First-principles data

We ran LDA on triclinic C10H5Cl2NO2 [P-1] (P = 1 GPa) (remark: doubtful) and found that its mean electron effective mass is 6.37 m_e.
We ran PBEsol on tetragonal Mn5B2Sn [I4/mcm] and found that its density is 7.710 g/cm³, its mean distance to the nearest neighbour is 2.141 Å, its lattice constant a is 5.623 Å, its lattice constant c is 11.31 Å and its mean distance from the Sn site to its 10 nearest neighbours is 2.626 Å.
We ran rVV10 on triclinic C54H58Ge2 [P-1] (remark: without LO-TO splitting) and found that its highest zone-center phonon frequency is 3142 cm-1.
When monoclinic SnWSe4 [P2/m] is calculated with SG4 (remark: doubtful: it includes the strain energy of another functional's geometry), the formation energy is -0.29 eV/atom.
We ran HSE06 on ZnCdGe2As4 [P1] (remark: doubtful: it includes the strain energy of another functional's geometry) and found that its formation energy is -0.19 eV/atom.
We ran MACE-MPA-0 (machine-learned potential) on orthorhombic TaVO4 [Pmn21] and found that its volume is 11.6 Å³/atom.
When UReB3 [P63/mmc] (+3.6% biaxial strain in the (0001) plane) is calculated with LDA (VWN), the density of states within about 0.2 eV of the Fermi level is 0.852 states/eV per atom.
When ilmenite-type CdSnO3 (-1.2% strain applied along the [1-100] axis) is calculated with r2SCAN+D3(BJ)-ATM (remark: doubtful), the hole mass (harmonic mean over directions) is 2.613 m_e.
When cubic SrCuTiH6 [F-43m] is calculated with PET-OMat-S (machine-learned potential), the formation energy is -0.06 eV/atom.
We ran N12 on Ta2TiWCo8 [P-4m2] and found that its density of states within about 0.4 eV of the Fermi level is 1.609 states/eV per atom, its spin polarisation near the Fermi level is -10.36 % and its largest spin moment on one atom is 0.375 μB.
When tetragonal FePt3 [I4/mmm] is calculated with r2SCAN+rVV10, the volume is 14.5 Å³/atom. As measured, FePt3 (Pm-3m) has a volume of 14.42 Å³/atom (diffraction).
We ran HSE06 on CSe2 [Cmce] and found that its calculated band gap is 2.57 eV.
When hexagonal NbCuCo [P63/mmc] is calculated with r2SCAN (remark: doubtful: the cell is unstable against strain in DFT), the elastic constant C11 is 209.5 GPa, the elastic constant C12 is 261.7 GPa, the elastic constant C13 is 154.4 GPa, the elastic constant C33 is 300.6 GPa and the elastic constant C44 is 42.38 GPa.
When tetragonal MgB2Se4 [I4/m] is calculated with B3LYP, the calculated band gap is 2.79 eV.
We ran r2SCAN on orthorhombic Co5Ga6 [Immm] (remark: doubtful: the average over energy may be far from the value at the Fermi level itself, and can even change the other way) and found that its density of states within about 0.4 eV of the Fermi level is 0.472 states/eV per atom.
When MgTaCo2 [Fm-3m] is calculated with HSE06, the net magnetic moment is 0.32 μB/atom.
We ran PBEsol on orthorhombic Bi2O2S [Pnnm] and found that its volume is 17.4 Å³/atom.
We ran r2SCAN+rVV10 on orthorhombic Ti3CoPd2Ge3 [Amm2] (remark: doubtful: it includes the strain energy of another functional's geometry) and found that its formation energy is -0.66 eV/atom.
When monoclinic Cs2MgI4 [P21/m] is calculated with PET-MAD-S 1.6+D3(BJ) (machine-learned potential), the formation energy is -1.80 eV/atom.
We ran HSE06+D3(BJ) on orthorhombic SnO [Pmn21] and found that its calculated band gap is 2.06 eV. As measured, SnO (P4/nmm) has a band gap of 0.7 eV.
We ran PET-OMat-S (machine-learned potential) on orthorhombic ordered Mg0.6Hg0.4S0.8Te0.2 [Imm2] and found that its shear modulus (Hill average) is 16.12 GPa, its Young's modulus (Hill average) is 43.49 GPa, its Poisson's ratio (Hill average) is 0.349, its longitudinal speed of sound in a polycrystal is 3.892 km/s, its transverse speed of sound in a polycrystal is 1.875 km/s and its elastic Debye temperature is 210.7 K.
When orthorhombic Ag2HgPbSe4 [Pmn21] is calculated with r2SCAN, the density is 6.725 g/cm³, the mean distance to the nearest neighbour is 2.635 Å, the lattice constant a is 8.634 Å, the lattice constant b is 7.524 Å, the lattice constant c is 7.141 Å and the mean distance from the Pb site to its 4 nearest neighbours is 2.683 Å.
When monoclinic CdClI [P21/m] is calculated with HSE12, the calculated band gap is 3.81 eV.
We ran PBEsol on CoAg7 [I4/mmm] and found that its formation energy is 0.19 eV/atom.
We ran r2SCAN on triclinic Co4FePtNi12 [P-1] (+2% strain applied along the [100] axis) and found that its density of states within about 0.4 eV of the Fermi level is 0.939 states/eV per atom, its spin polarisation near the Fermi level is -69.93 %, its largest spin moment on one atom is 3.101 μB, its energy relative to the unstrained cell is 3.687 meV/atom and its uniaxial stress, positive in tension is 5.244 GPa.
When WSn2 [Fddd] is calculated with r2SCAN+rVV10, the volume is 20.7 Å³/atom.
When Sr2S3 [P-1] is calculated with PET-MAD-S 1.6 (machine-learned potential), the formation energy is -1.85 eV/atom.
When tetragonal Pb4CdS3Se2 [I4mm] is calculated with revTPSS, the mean electron effective mass is 0.20 m_e.
We ran PBEsol on CuVAl [I4mm] and found that its formation energy is -0.14 eV/atom.
We ran PBEsol on tetragonal Pt5CuP [P4/mmm] (+2.4% [100] uniaxial strain, lateral dimensions fixed) and found that its density of states within about 0.2 eV of the Fermi level is 0.815 states/eV per atom, its energy relative to the unstrained cell is 7.042 meV/atom and its uniaxial stress, positive in tension is 7.387 GPa.
We ran HSE06 on chalcopyrite CdSiP2 (+0.75% isotropic strain within the (001) plane) and found that its lattice constant a is 5.736 Å, its lattice constant c is 10.39 Å, its density is 3.933 g/cm³, its mean distance to the nearest neighbour is 2.338 Å, its shortest distance from Cd to its first shell of neighbours is 2.578 Å and its longest distance from Cd to its first shell of neighbours is 2.578 Å. As measured, unstrained CdSiP2 (chalcopyrite, I-42d) has a density of 4 g/cm³. As measured, unstrained CdSiP2 (tetragonal, I-42d) has a = 5.678, c = 10.423 Å.
We ran PBEsol on Heusler TiCo2Sn [Fm-3m] (+3% biaxial strain in the (110) plane, other dimensions held) and found that its net magnetic moment is 0.50 μB/atom. Experiment gives unstrained TiCo2Sn (Fm-3m) a saturation moment per atom of 0.482 μB (at 4.2 or 5 K).